Simulation summary

| Compound | Space group | System | Theory | Remark | Result | expt. |
|---|---|---|---|---|---|---|
| Ga5P4Sb | Cm | - | r²SCAN | - | calculated smallest direct gap 1.167 eV | - |
| Au4InBiSb2 | I4/mmm | neutral In-on-Bi antisite, 32-atom cell, from the pure elements | GGA-PBEsol | - | formation energy -0.28 eV | - |
| ZrNbSn | I4/mmm | - | r²SCAN+D3(BJ)-ATM | - | formation energy -0.49 eV per atom | - |
| In4P3Sb | - | (11-20)-cut slab, ~11 Å slab cut parallel to {110} of the cubic parent structure, with As occupying the outermost Sb sites | GGA-PBEsol | - | ionization energy 4.95 eV | - |
| YScAgCu | P4mm | (110) slab, 11.9 Å thick layer | r²SCAN+SOC | doubtful: it includes the strain energy of another functional's geometry | surface energy 1.16 J/m² | - |
| U2SbN2 | I4/mmm | - | GGA-PBEsol | - | volume 17.6 Å³ per atom | volume = 18.67 Å³/atom (diffraction) |
| Rh5Pt2 | I4/mmm | (100) slab, 5.4 Å thick layer | GGA-PBEsol | doubtful: the cells may differ in a second way, such as a distortion that only some of them made, so their differences needn't come from the stated change | surface energy 2.52 J/m² | - |
| In2Al3P3As2 | Cm | (010) surface, 6.1 Å film | HISS+SOC | - | ionization energy 6.08 eV | - |
| Ni5Si2 | Cccm | neutral Ni vacancy (12-fold site), 28-atom cell | r²SCAN+rVV10 | - | density of states within about 0.4 eV of the Fermi level 0.543 states/eV per atom | - |
| HfMn2P2 | I4/mmm | (100) slab, 5.7 Å thick layer | r²SCAN | - | work function 4.35 eV | - |
| TiNb3Mo5 | Imm2 | - | GGA-PBEsol | - | calculated band gap 0.00 eV | - |
| In6AlSb7 | P1 | neutral In vacancy defect (VIn) (site 2 of 6), 28-atom supercell, referenced to the pure elements | OFR2 | doubtful: it includes the strain energy of another functional's geometry | formation energy 2.72 eV | - |
| β-Nb2C | - | - | LDA | - | density of states within about 0.4 eV of the Fermi level 0.500 states/eV per atom | - |
| In2Ga6P7As | R3m | B substituting for Ga (site 6 of 6), 1 in 18 | r²SCAN | - | calculated widest gap near the Fermi level 0.818 eV; calculated gap between filled and empty levels 0.818 eV | - |
| MoCo5 | P-62m | (10-10) slab, 11.3 Å thick layer | vdW-DF2 | - | density of states within about 0.2 eV of the Fermi level 1.391 states/eV per atom; spin polarisation near the Fermi level -36.40 %; largest spin moment on one atom 1.393 μB | - |
| Ruddlesden-Popper Sr3Fe2O7 | - | C substitutional on O (CO) (site 1 of 3), substituted fraction x = 1/28 | r²SCAN+rVV10 | doubtful | spin polarisation near the Fermi level 10.88 % | - |